Measurements on RbBiS2 (R-3m) find a band gap of 1.36 eV (300 K, thermal gap). DD-r2SCANH with spin-orbit coupling gives RbBiS2 (rubidium bismuth sulfide) (R-3m, rhombohedral) a calculated band gap of 1.79 eV.

r2SCAN+rVV10 predicts that Tl2ICl (Fm-3m, cubic) has a crystallographic density Dx of 7.36 g/cm³, an energy relative to the most stable decomposition products of 39 meV per atom and a cohesive energy Ec of 2.80 eV atom⁻¹.

r2SCAN+rVV10 gives chalcopyrite CdSiAs2 (temperature: 300, grain: 50) a lattice thermal conductivity relative to bulk for a grain size of 50 nm at 300 K (dispersion-corrected r2SCAN) of 33 %.

DFT (r2SCAN) gives AcCuO3 (actinium copper oxide) (Pm-3m, cubic) a hyperbolic window width ΔE of 0.00 eV, a CIE 1976 a,b chroma of 10, a L* of 70, a redness (a*) of 5, a b* (yellowness/blueness) of 8 and a planar-surface αs of 51 %.

r2SCAN+rVV10 predicts that intermetallic Na2Li3Hg2Bi5 (I4mm, tetragonal) has an energy relative to the most stable decomposition products of 25 meV per atom, a cohesive energy Ec of 2.10 eV atom⁻¹ and a N(EF) of 0.31 per eV per atom.

anisotropic Eliashberg theory in PBEsol gives Mo2NH (R-3m, rhombohedral) a superconducting critical temperature Tc (anisotropic Migdal–Eliashberg) of 10.7 K.

a relaxation time of 10 fs in r2SCAN with spin-orbit coupling gives LaAlH6 (lanthanum aluminum hydride) (R-3m, rhombohedral) (temperature: 600, doping: 21) a peak thermoelectric power factor (PF) for electrons at 600 K with a constant relaxation time of 10 fs of 71.1 μW/(cm K²) and a p-type PF_max (600 K, τ = 10 fs) of 45.7 μW/(cm K²).

DFT (r2SCAN) gives AgNO3·H2O (C2, monoclinic) an E_f of -0.55 eV atom⁻¹.

hybrid DFT (HSE06) gives Ca2(CN2)F2 (P-1, triclinic) an ion-clamped dielectric constant of 2.77, a lowest optical phonon frequency ω_opt(Γ) of 167 cm⁻¹ and a maximum phonon frequency ω_max at Γ (with NAC) of 2202 cm⁻¹.

r2SCAN+rVV10 predicts that Ge2SiH (P-1, triclinic) has an energy relative to the most stable decomposition products of 30 meV per atom.

DFT (r2SCAN) gives HfTcSb (hafnium technetium antimonide) (Pnma, orthorhombic) an E_f of -0.40 eV atom⁻¹.

DFT-LDA gives BaP8 (barium phosphide) (P-1, triclinic) a 1/α at 30.4 nm (TDDFT) of 169.5 nm, a 1/α at 58.4 nm (TDDFT) of 18.8 nm, a reflectivity at 30.4 nm (TDDFT) of 0.29 %, a reflectivity at 58.4 nm (TDDFT) of 9.2 % and a 1/e absorption depth at 30.4 nm normalised to that at 58.4 nm of 9.0.

DFT (r2SCAN) predicts that Ba2Mg(BO3)2 (R-3m, rhombohedral) has a shear modulus G of 28 GPa and a Young modulus of 76 GPa.

Experimentally, ScNiGa2 (Cmcm) has a volume of 15.59 Å³/atom (diffraction). DFT (r2SCAN) predicts that intermetallic ScNiGa2 (Cmcm, orthorhombic) has a volume per atom of 15.3 Å3/atom.

r2SCAN+rVV10 gives BaZr2SnO6 (R3m) a DOS effective mass of electrons mde of 2.08 mₑ, a smallest principal value of the conduction-band effective mass tensor of 0.94 mₑ, an electron effective mass in the heaviest direction of 1.02 mₑ, an interband spacing to the next-higher band at the electron band edge of 0.00 eV, a DOS effective mass md* for holes of 7.83 mₑ and a hole effective mass in the lightest direction of 1.18 mₑ.

DFT (r2SCAN) predicts that LuIrGe2 (Cmcm) has a volume per atom of 18.8 Å3/atom.